DFT results

Ag3 Na1 S4 Ti1 [P-43m, #215]
functional: TASK
calculated energy band gap: 2.1 eV

Cu1 Ge1 P1 Te1 [R3m, #160]
functional: HSEsol
calculated energy band gap: 0.0 eV

ordered Ba0.25Sr0.5Ca0.25Te [P2/m, #10]
functional: HSE06
calculated energy band gap: 2.4 eV

hexagonal GST-147 [P-3m1, #164], +1.5% [11-20] uniaxial strain, lateral dimensions fixed
functional: rVV10
remark: doubtful: the gap is so narrow that the bands may be crossed or inverted
calculated energy band gap: 0.1 eV
observed: GeSb4Te7 (amorphous): optical gap 0.5 eV (film, optical transmission)

cobalt arsenic sulfide (CoAsS) [Pmn21, #31], shear strain of +3.6% between the [010] and [001] directions
functional: LDA
calculated energy band gap: 0.0 eV
observed: unstrained CoAsS (cobaltite, Pca21): band gap 0.5 eV

Cu1 In1 Pd1 [C2/m, #12]
functional: PBEsol
calculated energy band gap: 0.0 eV

Bi1 S2 Ti1 [P-6m2, #187]
functional: HSE06
calculated energy band gap: 0.0 eV

Sn3N4 [R-3m]
functional: SCAN0
calculated energy band gap: 1.7 eV
observed: Sn3N4 (γ, spinel, Fd-3m): band gap 1.55 eV

Br1 Cl5 Cs2 Ge1 [I4mm, #107], -0.8% uniaxial deformation along [110]
functional: r2SCAN
calculated energy band gap: 2.2 eV

ordered Mg0.25Cd0.5Zn0.25Te [R3m, #160]
functional: HSE06
calculated energy band gap: 1.8 eV

Mg2 O4 Pt1 [Cmmm, #65]
functional: WC
calculated energy band gap: 2.0 eV

CdGeN2 [I-42d]
functional: HSE06
calculated energy band gap: 2.1 eV

Heusler Co2MnGa
functional: HSE12
calculated energy band gap: 0.0 eV
observed: band gap 0 eV (a metal, no gap)

Mg1 S3 Zn2 [I-4m2, #119], under an applied pressure of 1 GPa
functional: B1WC
calculated energy band gap: 3.5 eV

As1 Au2 In1 S4 [P1, #1]
functional: LDA+SOC
calculated energy band gap: 1.0 eV

Be1 Cd4 Se1 Te4 [R3m, #160]
functional: r²SCAN50
calculated energy band gap: 3.8 eV

Ag3 C6 Li2 Na1 [R32, #155]
functional: r2SCAN
calculated energy band gap: 1.9 eV

S4 Sc1 Zn3 [Cmmm, #65]
functional: vdW-DF-C09
calculated energy band gap: 0.0 eV

ordered Cd0.25Hg0.75Se [Cm, #8]
functional: PBEsol
calculated energy band gap: 0.0 eV

C4 Nb1 Zr3 [Pmmm, #47]
functional: HISS
calculated energy band gap: 0.0 eV

Ni3InC [Pm-3m]
functional: HSE06
calculated energy band gap: 0.0 eV

Cd4 S5 Te2 Zn3 [R3m, #160], under an applied pressure of 3 GPa
functional: r²SCAN+D3(BJ)
calculated energy band gap: 0.0 eV

Al1 Na1 Se2 [C2/c, #15], (001) in-plane biaxial strain of +1.6%
functional: r2SCAN
calculated energy band gap: 3.3 eV

Al2 Hf1 O5 [Cmcm, #63]
functional: r2SCAN
calculated energy band gap: 5.8 eV

silicon diselenide (SiSe2) [Ibam, #72], under an applied pressure of 6 GPa
functional: HSE06+D3
calculated energy band gap: 2.1 eV
observed: SiSe2 (phase not stated) at ambient pressure: band gap 2.4 eV

ReMoS3Te [P3m1], at 6 GPa
functional: HSE06+D3(BJ)
calculated energy band gap: 0.0 eV

Mg2TeS [Cm]
functional: PBEsol
calculated energy band gap: 1.9 eV

Zn3Al3SbAs2Se3 [Cm]
functional: DSH
calculated energy band gap: 2.2 eV

Ga1 In1 N3 Sc1 [P3m1, #156], under an applied pressure of 6 GPa
functional: HSE06
calculated energy band gap: 2.9 eV

As1 Cl1 S1 [P63mc, #186]
functional: GAM
calculated energy band gap: 1.6 eV

Mg1 Se1 Te2 Zn2 [Imm2, #44], shear strain of +4.5% between the [100] and [010] directions
functional: HSE06
calculated energy band gap: 2.5 eV

ordered Mg0.75Zn0.25Se [P-43m, #215]
functional: HSE06
calculated energy band gap: 3.2 eV